compound  symmetry  system  method  result  lab value
ordered Hf0.5Zr0.5O2  I4_1/a, tetragonal  neutral zirconium-on-hafnium antisite defect, 24-atom simulation cell  DFT-PBEsol  mean outward shift of the defect site's first shell of neighbours 0.009 Å; largest shift of a host atom 0.009 Å  -
β-LiAsSe2  -  -  DFT (r2SCAN)  energy of formation -0.64 eV/atom  -
CoV2Se4  C2/m, monoclinic  (010) surface plane, 6.7 Å thick film  DFT-PBEsol  work function 4.90 eV  -
zinc-blende ZnO  -  -  DFT-PBE  lattice constant a 4.619 Å; density 5.484 g/cm³; mean distance to the nearest neighbour 2.000 Å; mean distance from O to its 4 nearest neighbours 2.000 Å  a = 4.47 Å (zinc-blende); ZnO (zincite, P63mc): density = 5.6 g/cm³
ZrPtSi  Pnma, orthorhombic  (001) surface plane, 11.3 Å thick film  DFT-PBEsol  surface energy 2.60 J/m2  -
SnPbS2  P4/mmm, tetragonal  -  DFT (r2SCAN)  lattice constant a 4.173 Å; lattice constant c 5.901 Å  -
InGa2PSb2  I-4m2, tetragonal  (100) surface plane, 6.4 Å thick film  PET-OMat-S (machine-learned potential)  surface energy 0.43 J/m2  -
NaAlSi  P4/nmm  Ga substituting for Al, 1 in 8  DFT-PBE  density of states within about 0.4 eV of the Fermi level 0.157 states/eV per atom  -
NiCu  -  (11-20)-oriented film, ~7 Å thick ({110} of the parent cubic lattice), outermost Cu replaced by Ru  DFT-PBEsol  density of states within about 0.2 eV of the Fermi level 1.273 states/eV per atom; spin polarisation near the Fermi level -50.40 %; largest spin moment on one atom 1.645 μB  -
TiMoN2  P-3m1, trigonal  -  DFT-PBEsol  lattice constant a 2.832 Å; lattice constant c 5.530 Å; density 7.426 g/cm³; mean distance to the nearest neighbour 2.129 Å; shortest distance between two atoms 2.116 Å  -
GeSiN2O  Cc, monoclinic  (010) surface plane, 11.3 Å thick film  DFT (LDA)  theoretical band gap 2.48 eV  -
cuprite-type Ag2O  Pn-3m  neutral O vacancy, 48-atom cell  PBE+D4  theoretical widest gap near the Fermi level 0.513 eV; theoretical gap between filled and empty levels 0.513 eV  undoped Ag2O (Pn-3m): band gap = 1.4 eV
manganese aluminate spinel  -  silver-for-manganese substitution, sublattice concentration 1/8  DFT (r2SCAN)  lattice constant a 8.207 Å; mean distance from the doped site to its 4 nearest neighbours 2.145 Å; change in volume per atom 0.669 %  -
fluorite-type CoSi2  Fm-3m  (111) surface, 18.3 Å film  DFT-PBEsol  work function 5.13 eV  CoSi2 (Fm-3m): work function = 4.4 eV
1T-titanium ditelluride  P-3m1, trigonal  2D sheet, layer number N = 1  r²SCAN+D3(BJ)  work function 4.92 eV  TiTe2 (1T-CdI2 type, P-3m1): work function = 5.5 eV ((001) face, very-low-energy electron diffraction)
alpha-lead fluoride  Pnma, orthorhombic  (010) surface plane, 7.7 Å thick film  DFT (r2SCAN)  surface energy 0.31 J/m2  -
TiNiGe2  Pmn2_1, orthorhombic  -  DFT-PBEsol  volume 14.3 Å³/atom  -
ordered Cd0.75Zn0.25Te0.25S0.25Se0.5  Cm, monoclinic  -  DFT (LDA)  mean electron mass 0.06 m_e  -
Ti3SiO8  C222  -  DFT-PBEsol  density 3.892 g/cm³; mean distance to the nearest neighbour 1.846 Å; lattice constant a 5.227 Å; lattice constant b 9.348 Å; lattice constant c 5.234 Å; mean distance from Ti to its 6 nearest neighbours 1.944 Å  -
HfTi3N4  C2/m  (010) surface, 6.1 Å film  DFT-PBEsol  density of states within about 0.2 eV of the Fermi level 0.475 states/eV per atom  -
antiperovskite Ca3NSb  -  -  DFT-PBEsol  lattice constant a 4.810 Å; density 3.819 g/cm³; mean distance to the nearest neighbour 2.604 Å; mean distance from N to its 6 nearest neighbours 2.405 Å  a = 4.854 Å (powder X-ray diffraction)
ordered In0.5Ga0.25Al0.25As  R3m, rhombohedral  neutral aluminum-on-arsenic antisite defect (next to 1 Ga and 3 In), 32-atom simulation cell  DFT-PBEsol  theoretical gap between filled and empty levels 0.000 eV  -
zirconia  C2/m, monoclinic  (100) surface plane, 19.0 Å thick film  DFT (LDA)  electron affinity 3.04 eV  ZrO2 (phase not stated): electron affinity = 2.4 eV
Al2NP  P3m1  (11-20) surface, 5.2 Å film  PW91  electron affinity 3.87 eV  -